Calculated properties

formula & space group & theory & remark & mean atomic volume [Å³/atom] & experiment \\
\hline
Cd1 Ga1 Pd6 & P-6m2 & PET-MAD-S 1.6 (machine-learned potential) & - & 15 & - \\
Cu4 Ge2 S1 Se5 & P1 & SevenNet-0+D3(BJ) (machine-learned potential) & - & 21 & - \\
Sc4LiAg3Se8 & I-4 & r2SCAN & - & 22 & - \\
Ba1 Cu1 Mg1 & P4/nmm & PET-OMat-S (machine-learned potential) & - & 31 & - \\
Cs2 Sn1 Te4 Zn1 & I-42m & r2SCAN & - & 39 & - \\
Fe1 La1 Mn1 Si2 & I-4m2 & PET-OMat-S (machine-learned potential) & - & 17 & - \\
Hf3 Mn1 Sc3 Se2 & P-62m & rVV10 & - & 20 & - \\
Au3 Cu1 Hf2 & P4mm & r2SCAN+rVV10 & - & 17 & - \\
Ba1 O9 Sr2 V3 & P-3m1 & MACE-MPA-0 (machine-learned potential) & - & 12 & - \\
Ba3 Ge2 O2 Sr3 & R-3m & PBEsol & - & 28 & - \\
Br4 Cl2 Rb5 Tl1 & Cm & r2SCAN & - & 39 & - \\
In2SiS & P-4m2 & PET-OMAD-S+D3(BJ) (machine-learned potential) & - & 26 & - \\
ErSF & P4/nmm & MACE-MPA-0 (machine-learned potential) & not the ground state & 16 & volume 15.94 Å³/atom (diffraction) \\
Ag2 Na1 S6 Tl3 & C2/m & r2SCAN & - & 21 & - \\
Hf4 S1 Se9 Ti1 & Cm & PET-OMAD-S+D3(BJ) (machine-learned potential) & - & 22 & - \\
CsKNiCl5 & Imm2 & LDA & - & 27 & - \\
Ni10 Ta1 Ti1 & C2/m & EAM (force field) & - & 12 & - \\
Au3 In2 Ni3 Pd1 & Cm & HSEsol & - & 15 & - \\
Cd1 Hg2 Mg1 S4 & I-42m & r2SCAN & - & 25 & - \\
Hf2ZrTiPd4Ge8 & I4mm & HSE06 & - & 17 & - \\
Fe1 Si2 & P42/mnm & r2SCAN & - & 15 & Fe1 Si2 (P4/mmm): volume 12.88 Å³/atom (diffraction) \\
Cu2CdGeS2Se2 & Fmm2 & HSE06 & - & 22 & - \\
Co1 Ni3 Sc4 & P4/mmm & PET-OMat-S (machine-learned potential) & - & 16 & - \\
Cs1 O3 V1 & Pbcm & r2SCAN & - & 19 & volume 19.11 Å³/atom (diffraction) \\
Ba4 Br1 C4 Cl1 & C2 & MACE-MPA-0 (machine-learned potential) & - & 27 & - \\
Ba1 Bi2 Ni1 O12 Sr1 Te2 & R3 & HSE06 & - & 13 & - \\
Ag1 Cs1 O1 & I4/mmm & r2SCAN & - & 27 & volume 26.96 Å³/atom (diffraction) \\
Au1 Mg1 Y2 & P4/mmm & r2SCAN & - & 25 & - \\
Ca2 Mg1 Rh2 & P4/mbm & SevenNet-0 (machine-learned potential) & - & 22 & - \\
Ge1 N2 Zn1 & R3m & PBEsol & - & 12 & Ge1 N2 Zn1 (Pna21): volume 11.40 Å³/atom (diffraction) \\
Fe1 Na1 P1 & P4/nmm & PET-OMat-S (machine-learned potential) & - & 16 & - \\
Zr2Al3 & P4/m & r2SCAN & - & 19 & - \\